First-principles data

1. monoclinic Sr3SeCl4 (space group P21/m): DFT-PBE atomic volume 31 Å³/atom
2. Ba2ZnN2 (space group I4/mmm): DFT-r2SCAN atomic volume 22 Å³/atom; vs experimental value: volume 22.51 Å³/atom (diffraction)
3. monoclinic TmAgF4 (space group P21/m): DFT-r2SCAN atomic volume 13 Å³/atom
4. orthorhombic RbFe2Te3 (space group Cmcm): r²SCAN+rVV10 atomic volume 31 Å³/atom
5. tetragonal Na2InGaTe4 (space group I-4): DFT-r2SCAN atomic volume 36 Å³/atom
6. hexagonal praseodymium nitride (PrN) (space group P63mc): DFT-r2SCAN atomic volume 21 Å³/atom; vs experimental value: PrN (Fm-3m): volume 16.93 Å³/atom (diffraction)
7. orthorhombic AgScTiSe4 (space group Imma): r²SCAN+rVV10 atomic volume 23 Å³/atom
8. ScIn2Sn (space group P4/mmm), no spin: DFT-r2SCAN atomic volume 23 Å³/atom
9. trigonal Li6O(O2)2 (space group P31m): DFT-r2SCAN atomic volume 8 Å³/atom
10. monoclinic magnesium tetraphosphide (MgP4) (space group P21/c): DFT-r2SCAN atomic volume 20 Å³/atom; vs experimental value: volume 19.46 Å³/atom (diffraction)
11. LuAlO3 (space group Ia-3): DFT-HSE06 atomic volume 11 Å³/atom
12. rhombohedral CeMgF6 (space group R-3): DFT-r2SCAN atomic volume 16 Å³/atom
13. orthorhombic Cs2As3 (space group Fmmm): DFT-PBE atomic volume 42 Å³/atom
14. orthorhombic zirconium nitride iodide (ZrNI) (space group Pmmn): DFT-PBE atomic volume 27 Å³/atom
15. rhombohedral CsInO2 (space group R-3m): r²SCANh atomic volume 17 Å³/atom
16. tetragonal ZrFe4Al8 (space group I4/mmm): DFT-r2SCAN atomic volume 14 Å³/atom
17. orthorhombic CsHgOBr (space group Pnma): r²SCAN+rVV10 atomic volume 28 Å³/atom
18. trigonal TiAuB (space group P-3m1): DFT-PBE atomic volume 13 Å³/atom
19. orthorhombic NaPrMn2Se4 (space group Imma): DFT-r2SCAN atomic volume 23 Å³/atom
20. orthorhombic V2RhIr (space group Pmmm): DFT-r2SCAN atomic volume 14 Å³/atom
21. tetragonal Sr2MnSbO6 (space group I4/m): r²SCAN+U atomic volume 12 Å³/atom
22. Na2InSbS4 (space group P2/m): DFT-r2SCAN atomic volume 22 Å³/atom
23. triclinic Mn3VO6 (space group P1): r²SCAN+U atomic volume 11 Å³/atom
24. Mn2Ni4RhCu (space group I4/mmm): DFT-PBE atomic volume 12 Å³/atom
25. rhombohedral FeTiReO7 (space group R3): r²SCAN+U atomic volume 19 Å³/atom
26. orthorhombic TlFeF4 (space group Ama2): DFT-PBE atomic volume 21 Å³/atom
27. tetragonal Pt2SI2 (space group I41/amd): rev-vdW-DF2 atomic volume 30 Å³/atom
28. Mn(SeO3)2 (space group Pa-3): DFT-r2SCAN atomic volume 13 Å³/atom
29. rhombohedral Fr4HgSb2 (space group R-3m): r²SCAN+rVV10 atomic volume 55 Å³/atom
30. triclinic LiNiF4 (space group P1): r²SCAN+U atomic volume 10 Å³/atom
31. tetragonal rubidium hexaiodotellurate: r²SCAN+rVV10 atomic volume 43 Å³/atom
32. tetragonal Ag2BaGeS4 (space group I-42m): DFT-r2SCAN atomic volume 24 Å³/atom; vs experimental value: volume 23.36 Å³/atom (diffraction)